First-principles data

According to GFN1-xTB (tight binding), SnGe3 (#186) (+3% [0001] uniaxial strain) has a volume of 26.5 Å³/atom.

At the PBE0@PBE level, ZrPtS4 (P2/m) shows a calculated band gap of 1.83 eV.

According to PBE+U, Y2Co2O3S3 (#115) has a calculated band gap of 0.00 eV.

According to DFT-PBEsol, Cu2CdSiSe4 (I-4) (+2.4% biaxial strain in the (001) plane, other dimensions held) (remark: doubtful: the gap is so narrow that the bands may be inverted) has a mean electron effective mass of 0.05 m_e.

According to DFT-PBEsol, CaZrTa2O8 (C2) (-1.5% biaxial strain in the (100) plane, other dimensions held) has a mean electron effective mass of 1.16 m_e.

At the DFT (LDA) level, Mn3Cd3O8 (C2/m) shows a largest spin moment on one atom of 3.839 μB.

According to MACE-MPA-0 (machine-learned potential), FeCoPtNi (#47) (P = 4.5 GPa) has a volume of 12.3 Å³/atom.

According to PBE+D3(BJ), RbLuAsI (#160) has a lowest optical phonon at the zone centre (negative if imaginary) of 58.63 cm⁻¹.

According to DFT-PBE, Al4TeSeS2 (#156) has a calculated band gap of 0.45 eV.

Experimentally, unstrained Si3N4 (P63/m) has a highest zone-centre phonon of 1047 cm⁻¹ (Raman). At the DFT-PBE level, willemite-II Si3N4 (#220) (shear strain of +2.25% between the [001] and [110] directions) (remark: without LO-TO splitting) shows a highest zone-center phonon frequency of 912 cm-1.

Experiment gives BN (hexagonal (h-BN), P63/mmc) a smallest direct gap of 6.4 eV (film, 300 K, photocurrent spectroscopy). At the GW (G₀W₀@LDA) level, w-BN (-1% [0001] uniaxial strain) shows a calculated smallest direct gap of 10.37 eV.

According to DFT-PBE, VW2MoS8 (#156) (remark: doubtful: it includes the strain energy of another functional's geometry) has a formation energy of -0.88 eV/atom.

According to vdW-DF2, VNiSi (#216) (remark: doubtful: it includes the strain energy of another functional's geometry) has a formation energy of -0.18 eV/atom.

According to vdW-DF-cx, W3MoS3Se5 (#156) ((0001) biaxial strain, ε = -3.6%) has a calculated smallest direct gap of 1.271 eV.

According to mBJ, CaMgNCl (#119) has a hole mass (harmonic mean over directions) of 1.422 m_e.

Experimentally, Na3Sb (hexagonal, P63/mmc) has a band gap of 1.1 eV (n-type photocathode). According to GW (G₀W₀@PBE), cubic Na3Sb has a calculated band gap of 1.10 eV.

According to DFT-r2SCAN, L21 AuCuZn2 has a density of states within about 0.2 eV of the Fermi level of 0.229 states/eV per atom, a mean Fermi velocity of 14.29 10⁵ m/s, an elastic constant C11 of 135.6 GPa, an elastic constant C12 of 136.2 GPa and an elastic constant C44 of 64.88 GPa.

At the DFT-PBE level, Hf3ZrN2 (#38) (+1.5% (100) biaxial strain, out-of-plane dimension fixed) shows a density of states within about 0.2 eV of the Fermi level of 0.444 states/eV per atom and a mean in-plane stress, positive in tension of 6.300 GPa.

At the PET-OMat-S (machine-learned potential) level, KO4Cl (F-43m) shows a lowest optical phonon at the zone centre (negative if imaginary) of -75.92 cm⁻¹.

At the DFT-PBEsol level, InGaN2 (#156) ((0001) biaxial strain, ε = +1%) shows an energy relative to the unstrained cell of 2.090 meV/atom and a mean in-plane stress, positive in tension of 2.906 GPa.

According to DFT-r2SCAN, AlBNP (#160) has a volume of 11.4 Å³/atom.

According to PET-OMat-S (machine-learned potential), InGaPBi (#25) has a volume of 29.7 Å³/atom.

According to PBE+D3(BJ), Hf2S2SeTe (#156) has a formation energy of -1.21 eV/atom.

According to DFT-PBEsol, Ba2TiNbS6 (#164) (remark: doubtful) has a density of states within about 0.2 eV of the Fermi level of 0.110 states/eV per atom.